With hybrid DFT (HSE06), we obtain for SrCaAg4S4 (C2/m, no. 12) (at the lattice parameters of BaCaAg4S4) a calculated band gap of 1.73 eV.
In the lab, YInO3 (P63cm) shows a static permittivity of 10 (295 K, impedance spectroscopy). With DFT (r2SCAN), we obtain for yttrium indate (Cm, no. 8) a static permittivity of 19.8.
With DFT (r2SCAN), we obtain for Mg2SiO4 (P-3m1) (+1.2% uniaxial strain along [1-100]) an energy relative to the unstrained cell of 0.642 meV/atom and a uniaxial stress, positive in tension of 1.615 GPa.
With revTPSS, we obtain for HfNbSi (Ima2, no. 46) a density of states within about 0.2 eV of the Fermi level of 0.575 states/eV per atom.
Calculations on AlGa2AsO7 (Cm) with DFT (r2SCAN) (remark: without LO-TO splitting) yield a top optical phonon of 1007 cm-1.
With GLLB-SC, we obtain for CGe2Si5 (I-42m, no. 121) a calculated band gap of 0.49 eV.
With DFT-PBEsol, we obtain for Co2FeSn (P4/mmm, no. 123) a bulk modulus of 173 GPa.
With PET-MAD-S 1.6 (machine-learned potential), we obtain for Zn4PbGeO8 (F-43m, no. 216) (remark: without LO-TO splitting) a top optical phonon of 712 cm-1.
With r2SCAN+rVV10, we obtain for RePt8 (I4/mmm, no. 139) a density of states within about 0.2 eV of the Fermi level of 1.184 states/eV per atom.
With DFT (LDA), we obtain for BiSbAs2 (R3m, no. 160) (uniaxial [1-100] strain of -0.5%) a calculated band gap of 0.00 eV.
Calculations on Ca6Mg3Ag2Au (Cmmm, no. 65) with DFT-PBEsol yield a density of 3.754 g/cm³, a mean distance to the nearest neighbour of 3.179 Å, a lattice constant a of 5.174 Å, a lattice constant b of 15.55 Å, a lattice constant c of 7.981 Å and a mean distance from Au to its 8 nearest neighbours of 3.104 Å.
With DFT (r2SCAN), we obtain for Y2Cu2Sn2Se5S (P1) (remark: doubtful: this method may have relaxed the cell to another structure than the given one) a mean electron mass of 0.54 m_e.
With DFT (r2SCAN), we obtain for Al6PAs2Sb3 (P3m1, no. 156) (under biaxial strain of +0.75% in the (0001) plane) a lowest optical phonon at the zone centre (negative if imaginary) of 37.54 cm⁻¹, a mean lattice thermal conductivity at 300 K of 27.60 W/(m K), a lattice thermal conductivity across the c axis at 300 K of 33.57 W/(m K) and a mean lattice thermal conductivity at 300 K with a single isotope of each element of 28.01 W/(m K).
Calculations on La2InSi (Amm2, no. 38) with BEEF-vdW yield a volume of 29.6 Å³/atom.
Calculations on CuAgGaAlO4 (I-4, no. 82) with PBEsol+U yield a calculated band gap of 0.00 eV.
With DFT (r2SCAN), we obtain for CuGaSTe (I212121, no. 24) a volume of 22.7 Å³/atom.